DFT results

CuAu-type GaInP<sub>2</sub>, under biaxial strain of -2% in the (001) plane | DFT-LDA | volume: 22 Å³ per atom
CSi<sub>3</sub> [P3m1] | GGA-PBEsol | volume: 14 Å³ per atom
AlB<sub>2</sub>N<sub>2</sub>P [I-4m2] | r²SCAN | volume: 9 Å³ per atom
As<sub>2</sub>BGa [P-4m2], under biaxial strain of +2.4% in the (001) plane | DFT-LDA | volume: 18 Å³ per atom
alpha-germanium telluride [R3m], under biaxial strain of +1.2% in the (0001) plane | r²SCAN | volume: 28 Å³ per atom; vs measured: unstrained GeTe (Fm-3m): volume 26.81 Å³/atom (diffraction)
soda niter (sodium nitrate), at 2.5 GPa | GGA-PBEsol | volume: 12 Å³ per atom; vs measured: NaNO3 (R-3c) at ambient pressure: volume 12.48 Å³/atom (293 K, diffraction)
B1 scandium phosphide | GGA-PBE | volume: 19 Å³ per atom; vs measured: volume 18.74 Å³/atom (diffraction)
B1 strontium sulfide, at 1 GPa | GGA-PBE | volume: 28 Å³ per atom; vs measured: SrS (Fm-3m) at ambient pressure: volume 27.26 Å³/atom (diffraction)
PtAl3 [P-6m2] | vdW-DF2 | volume: 18 Å³ per atom
diyttrium carbide (Y<sub>2</sub>C) [R-3m] | GGA-PBE | volume: 23 Å³ per atom; vs measured: volume 22.71 Å³/atom (diffraction)
BN [P-6m2] | GFN1-xTB (tight binding) | volume: 9 Å³ per atom; vs measured: BN (F-43m): volume 5.91 Å³/atom (diffraction)
Ca2TeS [P4/mmm] | GGA-PBEsol | volume: 27 Å³ per atom
gallium-I, under uniaxial strain of -1% in the [100] direction | PET-OMAD-S (machine-learned potential) | volume: 19 Å³ per atom; vs measured: unstrained Ga (Cmce): volume 19.47 Å³/atom (diffraction)
TiSiO4 [I-4m2] | r²SCAN | volume: 10 Å³ per atom
AlB2-type molybdenum diboride, at 15 GPa | GGA-PBEsol | volume: 8 Å³ per atom; vs measured: MoB2 (P6/mmm) at ambient pressure: volume 8.14 Å³/atom (diffraction)
hcp Sc [P63/mmc], at 6 GPa | GGA-PBEsol | volume: 22 Å³ per atom; vs measured: Sc (P63/mmc) at ambient pressure: volume 25.00 Å³/atom (diffraction)